Compound & Space group & Method & Result & expt. \\
\hline
Co2 Fe3 V1 & No. 12 & r2SCAN meta-GGA & magnetisation 1.74 T; spin polarisation at Fermi level -2 % & - \\
CsZnMnCl5 & C2/c & r²SCAN+U+rVV10 & electrons per atom (filled shells, Cs 5p) 6.0; band centre from the valence band top (filled shells, Cs 5p) -6.24 eV; electrons per atom (filled shells, Zn 3d) 10; band centre from the valence band top (filled shells, Zn 3d) -5.49 eV; electrons per atom (filled shells, Mn 3d) 5.2; band centre from the valence band top (filled shells, Mn 3d) -2.69 eV & - \\
Ca1 Cd4 F10 & No. 139 & r²SCAN + spin-orbit coupling & r2SCAN gap with the coupling 4.08 eV & - \\
C30H48O & No. 1 & r²SCAN+rVV10 & distance to the next valence band 0.07 eV & - \\
As1 Pd2 & No. 38 & r2SCAN meta-GGA & states at the Fermi level per eV per atom of its element (Pd 4d) 0.38; states at the Fermi level per eV per atom of its element (As 4s) 0.093; states at the Fermi level per eV per atom of its element (As 4p) 0.51 & - \\
Co4Ni8Pt & C2/m & r2SCAN meta-GGA & nearest neighbours (Co–Ni) 2.44 Å; nearest neighbours (Ni–Pt) 2.52 Å & - \\
Hf1 Pt9 Ti2 & No. 123 & r2SCAN meta-GGA & calculated band gap with spin-orbit coupling 0.00 eV & - \\
S1 Se3 Sn2 & No. 31 & r²SCAN+rVV10 & electron mass within layers 0.33 m_e; electron density of states mass 0.73 m_e; effective density of conduction states at 300 K 1.6e+19 per cm³; distance to the next conduction band 0.00 eV; hole mass 0.72 m_e; hole mass within layers 0.58 m_e & - \\
Ga2 Pd8 Sc1 & No. 12 & r2SCAN meta-GGA & volume 15.2 Å³/atom & - \\
Au1 Cu2 & No. 62 & r2SCAN meta-GGA & states at the Fermi level per eV per atom of its element (Cu 3d) 0.11; states at the Fermi level per eV per atom of its element (Au 5d) 0.080 & - \\
Cr1 O8 S2 & No. 1 & r²SCAN+U & elastic constant (C24) -5.1 GPa; elastic constant (C25) -0.1 GPa; elastic constant (C26) -3.5 GPa; elastic constant (C34) 3.7 GPa; elastic constant (C35) 4.2 GPa; elastic constant (C36) 1.3 GPa & - \\
Al2 Ir1 La1 & No. 63 & r2SCAN meta-GGA & shear modulus 35.1 GPa; Young's modulus 92.6 GPa; Poisson ratio 0.32; density 7.63 g/cm³; hydrostatic bulk modulus 80.3 GPa; universal anisotropy index 1.9 & - \\
B2 W1 Zr1 & No. 38 & r2SCAN meta-GGA & interband ε2 (0.5 eV) 40; interband ε2 (0.75 eV) 46; interband ε2 (1 eV) 43; interband ε2 (1.25 eV) 34; interband ε2 (1.5 eV) 32; interband ε2 (2 eV) 22 & - \\
Ca4SbBr5 & C2/m & r²SCAN+rVV10 & volume 32.5 Å³/atom & - \\
Ag6 Ba12 Mg1 & No. 204 & r2SCAN meta-GGA & magnetisation 0.029 T; spin polarisation at Fermi level 3 % & - \\
Ba3 In1 & No. 194 & r2SCAN meta-GGA & plasma frequency 1.74 eV; rms Fermi velocity 3.67 ×10⁵ m/s; resistivity times mean free path 63.0 ×10⁻¹⁶ Ω m²; lowest plasma frequency 1.38 eV; highest plasma frequency 2.30 eV; resistivity times mean free path along best axis 38.8 ×10⁻¹⁶ Ω m² & - \\
MnFeRuSi & F-43m & r2SCAN meta-GGA & mean Bader basin volume (Mn) 9.5 Å³; mean Bader basin volume (Fe) 11.0 Å³; mean Bader basin volume (Ru) 15.9 Å³; mean Bader basin volume (Si) 11.5 Å³ & - \\
Co2 Rh1 V1 & No. 123 & r2SCAN meta-GGA & mean spins with what they induce (V) 1.09 μB; mean spins with what they induce (Co) 1.46 μB & - \\
Fe1 Rh4 Ti3 & No. 12 & r2SCAN meta-GGA & states at the Fermi level per eV per atom of its element (Ti 3d) 0.70; states at the Fermi level per eV per atom of its element (Fe 3d) 1.04; states at the Fermi level per eV per atom of its element (Rh 4d) 0.29 & - \\
Hf1 O9 Si3 Sr1 & No. 188 & r2SCAN meta-GGA & shear modulus 54.4 GPa; Young's modulus 141 GPa; Poisson ratio 0.29; density 4.31 g/cm³; hydrostatic bulk modulus 112 GPa; universal anisotropy index 0.04 & - \\
Mg30 Mn1 Ni1 O32 & No. 123 & r²SCAN+U & electron effective mass 35.00 m_e & - \\
Cl6 In1 Mg1 Na1 & No. 163 & r²SCAN+rVV10 & electron mass (in the ab plane) 0.78 m_e; electron mass (along c) 1.1 m_e & - \\
Ca1 Ga1 Ir1 Sn1 & No. 36 & r2SCAN meta-GGA & formation energy -0.65 eV/atom & - \\
Bi2 Ca4 N1 & No. 139 & r²SCAN+rVV10 & wavelength (dip in reflectance) 690 nm; reflectance (dip in reflectance) 5 % & - \\
Br1 In1 & No. 63 & r²SCAN+rVV10 & formation energy -0.74 eV/atom & formation enthalpy = -175.3 kJ/mol (298 K) \\
Ag2 Gd1 Si2 & No. 139 & r2SCAN meta-GGA & permittivity at 633 nm (ε1) 3.9; permittivity at 633 nm (ε2) 17 & - \\
Cu4 S1 Se2 Te1 & No. 82 & r2SCAN meta-GGA & colour CIELAB (L*) 87; colour CIELAB (a*) -3; colour CIELAB (b*) 67; colour CIELAB (C*) 67 & - \\
CsTe2O6 & Fd-3m & r2SCAN meta-GGA & calculated band gap 0.00 eV & CsTe2O6 (R-3m): band gap = 1.36 eV (powder, diffuse reflectance) \\
As1 Ca6 P1 Sb2 & No. 14 & r²SCAN+rVV10 shifted to the HSE06 gap & refractive index at long wavelengths 2.81; electronic permittivity 7.88; refractive index at 589 nm 3.59; birefringence at long wavelengths 0.061; birefringence at 589 nm 0.133; onset of direct absorption at 1 per μm 1.99 eV & - \\
In3 La5 Sr1 & No. 189 & r2SCAN meta-GGA & mean Bader charge (Sr) 1.13 e; mean Bader charge (La) 0.92 e; mean Bader charge (In) -1.91 e & - \\
Nb6CoAs2 & P-62m & r2SCAN meta-GGA & reflectance (450 nm) 52 %; reflectance (550 nm) 55 %; reflectance (633 nm) 57 %; reflectance (650 nm) 57 % & - \\
Ag4 In1 La5 & No. 123 & r2SCAN meta-GGA & width of hyperbolic range 0.00 eV; mean interband ε2 from 800 to 2500 nm 32 & - \\